Computed values

| formula | space group | experiment | theory | volume [Å³ per atom] |
|---|---|---|---|---|
| CaYAlSi2 | Pnma, No. 62 | - | r²SCAN | 21 |
| Hg3MoO6 | Ia-3, No. 206 | - | r2SCAN+U | 16 |
| PtTe5 | P-3m1, No. 164 | - | r2SCAN+D4 | 29 |
| CdBe5Se6 | Cm, No. 8 | - | HSE06 | 19 |
| AuScTe | P4/nmm, No. 129 | - | r²SCAN | 23 |
| La4Sb3 | I4/mmm | La4Sb3 (I-43d): volume = 31.89 Å³/atom (diffraction) | PBEsol | 33 |
| Zr2MoC3 | Immm, No. 71 | - | r²SCAN | 12 |
| La2Si2As2P3H | P2_1, No. 4 | - | r²SCAN | 21 |